First-principles data

SevenNet-l3i5 (machine-learned potential) gives the gallium aluminum oxide GaAl₃O₆ (R3̄) a C44 of 77.20 GPa, a Hill-averaged Poisson ratio of 0.245, an isotropic aggregate VP of 8.666 km s⁻¹, a polycrystalline transverse sound velocity of 5.037 km s⁻¹ and a θD from the mean sound velocity of 783.5 K.
DFT-LDA predicts that Ti₂Nb₂CN₃ (I4/mmm) has a DOS within ~0.2 eV of EF of 0.407 states/eV per atom.
PET-OMAD-S (machine-learned potential) gives GaInY2As4 (P4/mmm) a V/N of 23 Å^3/atom.
GGA-PBE gives the Mn-Fe-Sn compound Mn₃Fe₃Sn₂ (P6̄m2) (remark: doubtful: it includes the strain energy of another functional's geometry) a formation enthalpy of 0.1 eV atom⁻¹.
r²SCAN predicts that the platinum palladium silicide PtPdSi₂ (P2₁/m) has a DOS within ~0.2 eV of EF of 0.228 states/eV per atom.
GGA-PBE predicts that the Au-Li compound AuLi (P6₃/mmc) (in the AuSn lattice) has a minimum optical phonon frequency ω_min at the Γ point (imaginary modes negative) of 60.40 cm^-1.
GGA-PBE gives CdMnO3 (I4/mcm) (remark: doubtful: the gap is so narrow that the bands may be inverted) a conduction-band effective mass of 0.46 m₀.
PET-MAD-S 1.6 (machine-learned potential) predicts that Hg₂STe (P3m1) (+2% (0001) biaxial strain) has a V/N of 31 Å^3/atom.
DFT-LDA gives theta-CuGa₂ (+3% (001) biaxial strain) (remark: doubtful) an average Fermi velocity of 10.68 10⁵ m/s and a strain energy per atom of 11.02 meV per atom.
HSE gives ideal β-cristobalite germanium dioxide a computed band gap Eg of 4.6 eV. Experiment gives GeO2 (rutile, P42/mnm) a band gap of 4.68 eV (10 K, optical absorption).
GGA-PBEsol gives Mg₂SnSiN₄ (C2) a conduction-band effective mass of 0.25 m₀.
MACE-MPA-0+D3(BJ) (machine-learned potential) predicts that ScTaO4 (Cmmm) (remark: without LO-TO splitting) has a highest-frequency Γ mode without LO–TO splitting of 793 cm^-1.
DFT-LDA predicts that W₂SSe₃ (Pmn2₁) has a directionally averaged hole effective mass (harmonic mean) of 0.787 m₀.
HSE06@PBE gives the yttrium indium gallium nitride YIn₂GaN₄ (Cm) a computed band gap Eg of 1.3 eV.
GFN1-xTB (tight binding) gives Ga3AlP4 (P3m1) a minimum optical phonon frequency ω_min at the Γ point (imaginary modes negative) of 59.47 cm^-1.
r2SCAN+D3(BJ) predicts that the sodium copper fluoride Na₂CuF₄ (P2₁/c) (remark: doubtful) has a directionally averaged hole effective mass (harmonic mean) of 7.479 m₀.